Calculated properties

formula	space group	system	functional	remark	net magnetization [μB/atom]	observed
tetragonal LiFeCl4	I-4, tetragonal	-	GGA-PBEsol	-	0.83	-
FeNi7	Fm-3m	on the lattice of FePd7	r2SCAN+rVV10	-	1.13	-
tetragonal Mg4Mn4Si3Ge	I4mm, tetragonal	-	r²SCAN	not the ground state	0.83	-
tetragonal BaVNiP2	I-4m2, tetragonal	-	HSE	-	0.21	-
monoclinic CdHgVO4	Cm, monoclinic	-	DFT-LDA	-	0.14	-
orthorhombic FeO (iron(II) oxide)	Cmc2_1, orthorhombic	on the lattice of CoO	HSEsol	-	0.00	-
Co2AuSn2	P3m1	at 3 GPa	DFT-LDA	-	0.05	-
tetragonal AgNi2VS4	P-42m, tetragonal	-	OFR2	-	0.24	-
orthorhombic TbSBr	Pmmn, orthorhombic	-	HISS	not the ground state	2.00	-
cubic MnFe2Si	Fm-3m, cubic	+1.5% uniaxial strain along [001], other dimensions held	DFT-LDA	-	0.75	unstrained MnFe2Si (Fm-3m): saturation moment per atom = 0.625 μB (isothermal magnetization at 100 K)
monoclinic Pt3Ni2	C2/m, monoclinic	-	DFT-LDA	-	0.36	-
tetragonal MnAl2Te4	I-42m, tetragonal	-	DFT-LDA	-	0.00	-
CsNdO2	R-3m	-	r2SCAN+SOC	-	0.75	-
hexagonal CdCo3Ge2	P6/mmm, hexagonal	-	HSE03	-	0.74	-
tetragonal CuMn2InTe4	I-42m, tetragonal	-	r2SCAN+rVV10	-	0.00	-
rhombohedral V3Mo3Ni2	R32, rhombohedral	-	HSE	-	0.38	-
monoclinic TiVS4	P2/m, monoclinic	on the lattice of HfVS4	AM05+SOC	-	0.17	-
cubic Co2ZnSn	Fm-3m, cubic	+1.6% biaxial strain in the (110) plane	HSE	-	0.85	-
trigonal WVS3Se	P3m1, trigonal	+1.5% biaxial strain in the (0001) plane	PBEsol+SOC	-	0.12	-
1T-vanadium disulfide	P-3m1, trigonal	+1.12% shear strain between [11-20] and [0001]	HSE12	-	0.33	-
tetragonal Rb2MnF5Br	I4mm, tetragonal	-	HSE	-	0.33	-
Heusler TiCo2Ge	-	-	r²SCAN	-	0.50	saturation moment per atom = 0.485 μB (L2_1 Heusler, 5 K, SQUID magnetometry)
Pb2Fe2OS2F2	I4/mmm	on the lattice of Ba2Fe2OS2F2	GGA-PBEsol	-	0.87	-
tetragonal MgHg2MnTe4	P-4m2, tetragonal	-	HISS	not the ground state	0.62	-